At the DFT-PBEsol level, the tetragonal γ-AlLiO2 (001) surface (14.1 Å thick film) shows an E_vac − E_CBM of 2.45 eV.

According to DFT-PBEsol, P on the C site (PC) in WNb4CN4 in No. 156 (1 out of 4) has a substitutional energy of 0.73 eV.

At the DFT-r2SCAN level, a neutral S vacancy (VS) in SnTaS2 in No. 194 (supercell size: 32 atoms) shows a density of states N(E) averaged over approximately EF ± 0.4 eV of 0.304 states/eV per atom.

According to DFT (LDA), a sheet of rhombohedral MoS2 (number of layers: 2) (remark: doubtful) has an IP of 5.55 eV. In experiments on MoS2 (2H monolayer, P63/mmc), the ionisation energy is 6.02 eV (monolayer, UPS).

At the PET-OMat-S (machine-learned potential) level, the (001) surface of Pt2Al9 in P21/c (13.2 Å film) shows a surface energy γ of 1.25 J/m^2.

According to DFT-PBE, Zr3CN in No. 161 has a density of states N(E) averaged over approximately EF ± 0.4 eV of 0.612 states/eV per atom.

At the PBE+rVV10L level, the AlCoFeV (110) surface in No. 216 (7.9 Å thick film) shows a work function of 4.78 eV.

At the AM05 level, P substituting for C (site 6 of 6) in MoSi5C6 in Cm (1 in 18) shows a density of states N(E) averaged over approximately EF ± 0.4 eV of 0.155 states/eV per atom.

At the DFT-PBEsol level, the CrKS2 (11-20) surface in No. 166 (7.2 Å thick film) shows an IP of 3.26 eV.

At the DFT-PBEsol level, a neutral Mg vacancy in MgTi2O4 in I41/amd (28-atom cell, from the pure elements) shows a defect formation energy of 1.54 eV.

At the DFT-HSE06 level, a sheet of Bi2ZnSe4 shows a theoretical maximum gap around the Fermi energy of 1.338 eV and a theoretical E_gap (HOMO-LUMO) of 1.338 eV.

At the DFT-HSE06 level, the YKS2 (11-20) surface in No. 166 (4.1 Å thick film) shows a theoretical energy gap of 4.01 eV. In the lab, YKS2 (R-3m) shows a band gap of 4.01 eV (doped, band edge in photoluminescence excitation).

According to DFT-r2SCAN, a neutral Se vacancy (VSe) in ordered PbS0.5Se0.25Te0.25 in No. 2 (32-atom supercell, elemental reference states) (remark: doubtful: it includes the strain energy of another functional's geometry) has a defect formation energy of 2.47 eV.

According to PBE+D3(BJ), Nb2TaSe6 in No. 12 has an enthalpy of formation of -0.83 eV per atom.

According to DFT-r2SCAN, the Sn4Pt (001) surface in No. 68 (6.4 Å thick film) has a surface energy γ of 0.63 J/m^2.

At the BLYP level, SnHgMg6 in No. 123 shows a density of states N(E) averaged over approximately EF ± 0.4 eV of 0.380 states/eV per atom.